Simulation summary

formula & space group & system & theory & remark & enthalpy of formation [eV per atom] & experimental value \\
\hline
ScTaAlAs & Pm & - & PBE & - & -0.5 & - \\
TaC & P63mc & - & PBEsol & - & 0.0 & TaC (Fm-3m): formation enthalpy -144.1 kJ/mol, or -0.7467 eV/atom (compiled thermochemical value) \\
Ru2ZnGe & P4/mmm & - & PET-OMat-S (machine-learned potential) & - & -0.1 & - \\
Eu2STe & P4/mmm & - & PET-OMat-S (machine-learned potential) & - & -1.8 & - \\
TaMo2 & Fmmm & - & PET-MAD-S 1.6 (machine-learned potential) & - & -0.1 & - \\
Ni2MnFe & P-6m2 & 2/2 SL & WC & doubtful: it includes the strain energy of another functional's geometry & 0.0 & - \\
GaInO3 & Cm & - & PBE & doubtful: it includes the strain energy of another functional's geometry & -1.6 & - \\
Ti2NbVCr2N6 & P3m1 & 1 + 1 superlattice & LDA & - & -1.4 & - \\
Al2SbAs & P-4m2 & 1/1 SL & PBEsol & - & -0.2 & - \\
Mn2AsP & Pmc2_1 & 1/1 SL & PET-OMat-S (machine-learned potential) & - & -0.4 & - \\
Li4TeSeO6 & P1 & 2/2 SL & WC & doubtful: it includes the strain energy of another functional's geometry & -1.6 & - \\
TaVNb2C2N2 & Pm & 1/1 SL & PBEsol & - & -0.8 & - \\
Mn2NiCuBiSb & Pmm2 & 1/1 SL & PBEsol & - & 0.1 & - \\
Ru2Co3Ni3 & P-4m2 & - & PBE & - & 0.1 & - \\
Cd4TeSSe2 & Cm & 1/1 SL & PBE & - & -0.4 & - \\
AlInGa2SbAs3 & R3m & 1/1 SL & PBE+D3(BJ) & doubtful: it includes the strain energy of another functional's geometry & -0.2 & - \\